Calculated properties

We ran PBEsol on SnSiO4 (P2221) and found that its lowest zone-centre optic mode frequency (negative when imaginary) is -27.25 1/cm, its average electronic part of the relative permittivity is 2.692 and its polarization-averaged long-wavelength refractive index is 1.641.
When Zn2OCl2 (P-3m1) is calculated with rVV10, the lowest zone-centre optic mode frequency (negative when imaginary) is -124.3 1/cm.
When MgHfPtZn (F-43m) (external pressure of 10 GPa) is calculated with HSE06, the lowest zone-centre optic mode frequency (negative when imaginary) is 112.8 1/cm.
We ran r2SCAN on VW2CN2 (C2) (external pressure of 5 GPa) and found that its lowest zone-centre optic mode frequency (negative when imaginary) is 223.6 1/cm.
We ran HSE03 on Ir3Cu (Pmmm) and found that its lowest zone-centre optic mode frequency (negative when imaginary) is 120.0 1/cm.
We ran HSE06 on PtPd2 (P-3m1) (+3% biaxial strain in the (0001) plane, other dimensions held) and found that its lowest zone-centre optic mode frequency (negative when imaginary) is 70.70 1/cm.
When Mg3IrGa3Ge2 (P-62m) is calculated with PBEsol, the lowest zone-centre optic mode frequency (negative when imaginary) is 90.03 1/cm, the basal-plane ρ_e-ph at room temperature is 21.26 uOhm cm, the ρ_ph(300 K) along c is 15.71 uOhm cm, the λ is 0.506 and the mean free path of electrons at room temperature is 7.399 nm.
When ScIr2Pb (Fm-3m) is calculated with SevenNet-l3i5 (machine-learned potential), the lowest zone-centre optic mode frequency (negative when imaginary) is 49.20 1/cm.
When Sr2FeO2F2 (I4/mmm) (-3.6% uniaxial strain along [110], other dimensions held) is calculated with PET-OMat-S (machine-learned potential), the lowest zone-centre optic mode frequency (negative when imaginary) is 114.7 1/cm.
We ran PBEsol on AuCuIn4 (P4/mmm) ((110) plane strained biaxially by +0.5%) and found that its lowest zone-centre optic mode frequency (negative when imaginary) is 65.94 1/cm.
We ran PBEsol on GeGa2O4 (Ama2) (+2% (010) biaxial strain, out-of-plane dimension fixed) and found that its lowest zone-centre optic mode frequency (negative when imaginary) is 41.39 1/cm, its average electronic part of the relative permittivity is 3.853 and its polarization-averaged long-wavelength refractive index is 1.963.
When LaSc4 (I4/mmm) (+2.4% axial strain in the [001] direction) is calculated with PBEsol, the lowest zone-centre optic mode frequency (negative when imaginary) is 58.09 1/cm.
When Sr2YLaIr (P4/mmm) is calculated with HSE06, the lowest zone-centre optic mode frequency (negative when imaginary) is 49.03 1/cm.
When ordered Hf0.5Zr1.5Pd (P4mm) is calculated with HSE06, the lowest zone-centre optic mode frequency (negative when imaginary) is 65.18 1/cm.
We ran r2SCAN on LuNaSSe (R-3m) and found that its lowest zone-centre optic mode frequency (negative when imaginary) is 61.16 1/cm, its average electronic part of the relative permittivity is 5.325, its polarization-averaged long-wavelength refractive index is 2.308 and its n_e − n_o is -0.098.
We ran PET-OMat-S (machine-learned potential) on Re2As3P5 (P1) and found that its lowest zone-centre optic mode frequency (negative when imaginary) is 94.30 1/cm.
When V3Mo2 (R-3m) (-0.75% uniaxial strain along [0001]) is calculated with HSE06, the lowest zone-centre optic mode frequency (negative when imaginary) is 208.1 1/cm.
We ran HSE06 on L10 VIr (P4/mmm) and found that its lowest zone-centre optic mode frequency (negative when imaginary) is 179.4 1/cm.
We ran PBEsol on Na3TeF (Pm-3m) (+2.4% axial strain in the [111] direction) and found that its lowest zone-centre optic mode frequency (negative when imaginary) is 95.97 1/cm, its average electronic part of the relative permittivity is 4.166, its polarization-averaged long-wavelength refractive index is 2.041 and its n_e − n_o is 0.020.
When LuTaO4 (I41/a) (on the lattice of LuVO4) is calculated with r2SCAN, the lowest zone-centre optic mode frequency (negative when imaginary) is 63.95 1/cm, the average electronic part of the relative permittivity is 4.447, the polarization-averaged long-wavelength refractive index is 2.109 and the n_e − n_o is -0.022. Measurements on unstrained LuTaO4 (M'-type fergusonite, P2/a, P2/c) find an electronic permittivity of 4.18 (ceramic, 300 K, infrared reflectivity fit).
When ordered RbLiZn0.5Cd0.5Se2 (C222) (in the unit cell of Rb2Li2MgZnSe4) is calculated with r2SCAN, the lowest zone-centre optic mode frequency (negative when imaginary) is 55.60 1/cm, the average electronic part of the relative permittivity is 4.642 and the polarization-averaged long-wavelength refractive index is 2.155.
When ordered Nb0.5Ta0.5C (P4mm) is calculated with PBEsol, the lowest zone-centre optic mode frequency (negative when imaginary) is 86.03 1/cm, the basal-plane ρ_e-ph at room temperature is 14.55 uOhm cm, the ρ_ph(300 K) along c is 33.02 uOhm cm, the λ is 0.637 and the mean free path of electrons at room temperature is 5.519 nm.
When In2O3 (indium oxide) (C2/m) (+3% strain along [100], no Poisson relaxation) is calculated with PET-OMAD-S (machine-learned potential), the lowest zone-centre optic mode frequency (negative when imaginary) is 47.20 1/cm.
We ran r2SCAN on ordered Cd0.8Hg0.2S0.8Te0.2 (Imm2) ((001) plane strained biaxially by +1%) and found that its lowest zone-centre optic mode frequency (negative when imaginary) is 28.22 1/cm.
We ran PBEsol on Au2Pd3In (P-6m2) and found that its lowest zone-centre optic mode frequency (negative when imaginary) is 25.70 1/cm.
When pyrite-type silica is calculated with HSE06, the lowest zone-centre optic mode frequency (negative when imaginary) is 344.1 1/cm.
When MgLaCuP2 (P3m1) ((11-20) plane strained biaxially by -0.8%) is calculated with r2SCAN, the lowest zone-centre optic mode frequency (negative when imaginary) is 94.16 1/cm, the average electronic part of the relative permittivity is 12.06 and the polarization-averaged long-wavelength refractive index is 3.473.
When SrCa2PbTeSe3 (Pm) is calculated with PET-OMAD-S (machine-learned potential), the lowest zone-centre optic mode frequency (negative when imaginary) is 36.57 1/cm.
We ran r2SCAN on PdCuGa2 (P4/mmm) and found that its lowest zone-centre optic mode frequency (negative when imaginary) is 77.22 1/cm.
We ran PBEsol on Cu3Ag (I4/mmm) (in the unit cell of Cu3In) and found that its lowest zone-centre optic mode frequency (negative when imaginary) is 107.5 1/cm, its basal-plane ρ_e-ph at room temperature is 2.699 uOhm cm, its ρ_ph(300 K) along c is 2.556 uOhm cm, its λ is 0.174 and its mean free path of electrons at room temperature is 29.41 nm.
When Ca2MgO3 (P-3m1) is calculated with PBEsol, the lowest zone-centre optic mode frequency (negative when imaginary) is 162.4 1/cm, the average electronic part of the relative permittivity is 3.770, the polarization-averaged long-wavelength refractive index is 1.942 and the n_e − n_o is -0.003.
We ran PET-MAD-S 1.6 (machine-learned potential) on FrCsPb2F6 (Fm-3m) ((111) plane strained biaxially by -0.8%) and found that its lowest zone-centre optic mode frequency (negative when imaginary) is -51.83 1/cm.